DFT results

Hf₂ZrCN₂ (I4/mmm), (001)-plane biaxial strain: -1.6% by WC -> density of states within about 0.2 eV of the Fermi energy 0.237 states/eV per atom
β-Si3N4 (P63/m), +1.5% biaxial strain in the (0001) plane by PBE+D3 -> theoretical VBM–CBM gap 4.31 eV; vs expt.: unstrained Si3N4 (amorphous): band gap = 5.0 eV (approximate value)
TeSe₂ (P4₃2₁2), (110)-plane biaxial strain: +1% by DFT-PBE -> E_strain 0.327 meV atom⁻¹, ⟨σ∥⟩ (tension positive) 0.353 GPa
Ba₃LaNiO₆ (R-3c) by PBE+U -> total magnetic moment per atom 0.09 Bohr magnetons per atom
Sn3Si4Ge7 (R3m), +0.5% biaxial strain in the (0001) plane by DFT-PBE -> perpendicular strain ε⊥ along the (0001) normal -0.190 %
magnesium antimonide (Pn-3m) by DFT-PBE -> calculated density 3.538 g cm⁻³, average nearest-neighbor distance 2.889 Å, length of lattice vector a 6.672 Å, average nearest-neighbor distance at the 6-coordinate Sb site 2.889 Å; vs expt.: Mg3Sb2 (P-3m1): density = 4.088 g/cm³ (298 K)
W2Mo2S3Se5 (P3m1), -2% biaxial strain in the (0001) plane by GLLB-SC -> theoretical direct gap Eg,dir 1.627 eV
Be₃ZnO₄ (Amm2), [001]–[010] shear strain: +2.4% by RPBE -> effective mass of electrons 0.46 m₀
ordered Ge₀.₂₅Si₀.₇₅O₂ (C2), uniaxially strained by +1.2% along [010] by GLLB-SC -> theoretical direct gap Eg,dir 8.288 eV
PbGeO₂ (C2/m), at 3 gigapascals by rev-vdW-DF2 -> length of lattice vector a 4.837 Å, b-axis lattice constant 4.750 Å, lattice parameter c 11.79 Å, calculated density 8.129 g cm⁻³, average nearest-neighbor distance 2.096 Å, average nearest-neighbor distance at the 5-coordinate Pb site 2.433 Å
Ta₂WMoP₄ (Pmm2) by DFT (LDA) (remark: doubtful: it includes the strain energy of another functional's geometry) -> ΔEf -0.81 eV per atom
La₃AgSiS₇ (P6₃) by DFT-PBEsol -> atomic volume 22.1 Å³ per atom; vs expt.: volume = 22.67 Å³/atom (293 K, diffraction)
AgTaO3 (Pm-3m), -1% biaxial strain in the (001) plane by CHGNet 0.3.0 (machine-learned potential) -> lowest optical-branch frequency at the BZ center (negative for an imaginary mode) -138.1 1/cm
CdZnSSe (P3m1), at 4 gigapascals by DFT (LDA) -> atomic volume 21.7 Å³ per atom
SnSiO4 (P-421m) by DFT (LDA) -> atomic volume 9.6 Å³ per atom
RuCuTi₂ (P4/mmm), lattice fixed to that of RuCuAl₂ by TPSS -> density of states within about 0.2 eV of the Fermi energy 0.877 states/eV per atom, Fermi-surface average of vF 2.819 10⁵ m/s